First-principles data

silver aluminium selenide (P3m1, #156), lattice parameters set to AgAlS2 values by GGA-PBEsol → calculated min. direct gap 1.552 eV [expt.: unstrained AgAlSe2 (chalcopyrite, I-42d): band gap 2.55 eV]
Be3ZnSeTe3 (Pm, #6), biaxial ε∥ = -1%, (100) plane by DFT-LDA → calculated min. direct gap 1.355 eV
Ag3VS3Se (R3m, #160) by DSH → calculated min. direct gap 2.965 eV
MgSbO2F (P21/m, #11), -1% strain applied along the [001] axis by rVV10 → calculated min. direct gap 3.668 eV
LiTiRuP (F-43m, #216) by M08-SO → calculated min. direct gap 4.860 eV
lead monoxide (Pnma, #62), biaxial ε∥ = -3%, (100) plane by DFT-LDA → calculated min. direct gap 1.722 eV [expt.: unstrained PbO (P4/nmm): smallest direct gap 2.84 eV (300 K, optical absorption)]
beryllium sulphide (P42/mnm, #136) by HSE → calculated min. direct gap 4.964 eV
In2GaAl2P5 (I-4m2) by r2SCAN+D3(BJ) → calculated min. direct gap 1.844 eV